When Si2GeSn in P3m1 (-1.5% uniaxial strain along [1-100]) is calculated with GFN1-xTB (tight binding) (remark: without LO-TO splitting), the highest optical phonon frequency at Γ is 445 1/cm.
When ZnSiN2 in P3m1 is calculated with PET-OMat-S (machine-learned potential) (remark: without LO-TO splitting), the highest optical phonon frequency at Γ is 977 1/cm.
We ran r2SCAN+D3(BJ) on Hf1 S4 Ti1 in P-3m1 ((0001) plane strained biaxially by -1%) (remark: without LO-TO splitting) and found that its highest optical phonon frequency at Γ is 378 1/cm.
We ran PBE+D3 on Ga1 Li3 in Fm-3m (in the unit cell of Li<sub>3</sub>Ag) (remark: without LO-TO splitting) and found that its highest optical phonon frequency at Γ is 396 1/cm.
We ran PET-OMAD-S (machine-learned potential) on Ge5 Si1 in I-4m2 (at a pressure of 3 GPa) (remark: without LO-TO splitting) and found that its highest optical phonon frequency at Γ is 399 1/cm.
When C3 Si1 in P-4m2 ((001) plane strained biaxially by -1%) is calculated with RPBE (remark: without LO-TO splitting), the highest optical phonon frequency at Γ is 1039 1/cm.
When IrCo3Si4 in R3 (-3% biaxial strain in the (0001) plane) is calculated with MACE-MPA-0 (machine-learned potential) (remark: without LO-TO splitting), the highest optical phonon frequency at Γ is 440 1/cm.
When Al2AsSb in P4/mmm (at 2 GPa) is calculated with LDA (remark: without LO-TO splitting), the highest optical phonon frequency at Γ is 288 1/cm.
Measurements on CdS (F-43m) find a highest zone-centre phonon of 246 cm⁻¹ (film, 4.1 nm, 100 K, in situ resonant Raman). We ran LDA on wurtzite CdS (remark: without LO-TO splitting) and found that its highest optical phonon frequency at Γ is 307 1/cm.
When Ag1 Ga1 Si1 in F-43m is calculated with RPBE (remark: without LO-TO splitting), the highest optical phonon frequency at Γ is 197 1/cm.
We ran r2SCAN+SOC on half-Heusler YPtSb (remark: without LO-TO splitting) and found that its highest optical phonon frequency at Γ is 185 1/cm.
In experiments on InN (F-43m), the highest zone-centre phonon is 457 cm⁻¹ (film, Raman scattering). We ran PBE on rock-salt InN in Fm-3m (in the unit cell of ScN) (remark: without LO-TO splitting) and found that its highest optical phonon frequency at Γ is 374 1/cm.
In the lab, unstrained Te (crystalline tellurium (helical chains), P3121) shows a highest zone-centre phonon of 144 cm⁻¹ (Raman spectroscopy). When trigonal Te in P3221 (+1.6% uniaxial strain along [11-20], other dimensions held) is calculated with PBEsol+D3 (remark: without LO-TO splitting), the highest optical phonon frequency at Γ is 125 1/cm.
We ran MACE-MPA-0 (machine-learned potential) on B5 In1 N6 in P3m1 (remark: without LO-TO splitting) and found that its highest optical phonon frequency at Γ is 1175 1/cm.
We ran MACE-MPA-0 (machine-learned potential) on Co1 Fe6 Ni2 Pt1 in P4mm (remark: without LO-TO splitting) and found that its highest optical phonon frequency at Γ is 245 1/cm.
When C1 N1 Ti2 in P4/mmm is calculated with PBE (remark: without LO-TO splitting), the highest optical phonon frequency at Γ is 594 1/cm.
When gamma′-TiCo<sub>3</sub> is calculated with PET-OMat-S (machine-learned potential) (remark: without LO-TO splitting), the highest optical phonon frequency at Γ is 289 1/cm.
When K1 Mg1 P1 in P4/nmm ((110) plane strained biaxially by -4.5%) is calculated with r²SCAN (remark: without LO-TO splitting), the highest optical phonon frequency at Γ is 361 1/cm.
We ran PET-OMat-S (machine-learned potential) on Cu3 In7 Ni4 in P3m1 (remark: without LO-TO splitting) and found that its highest optical phonon frequency at Γ is 264 1/cm.
We ran SevenNet-l3i5+D3(BJ) (machine-learned potential) on half-Heusler ScPdSb ((110) plane strained biaxially by +1.5%) (remark: without LO-TO splitting) and found that its highest optical phonon frequency at Γ is 218 1/cm.
We ran PET-OMat-S (machine-learned potential) on Co2 Ni1 Si1 in Fm-3m (remark: without LO-TO splitting) and found that its highest optical phonon frequency at Γ is 308 1/cm.
We ran PET-OMat-S (machine-learned potential) on As1 Cs2 Se1 Y1 in P-6m2 (+0.8% uniaxial strain parallel to [11-20]) (remark: doubtful: it relaxed to a cell whose proportions differ from the given one's by over 8%; without LO-TO splitting) and found that its highest optical phonon frequency at Γ is 222 1/cm.
We ran MACE-MPA-0 (machine-learned potential) on Cr3 O8 W1 in Cmmm (remark: without LO-TO splitting) and found that its highest optical phonon frequency at Γ is 779 1/cm.
We ran MEAM (force field) on hcp Cu (+3% equibiaxial strain in (11-20), other strain components zero) (remark: without LO-TO splitting) and found that its highest optical phonon frequency at Γ is 176 1/cm.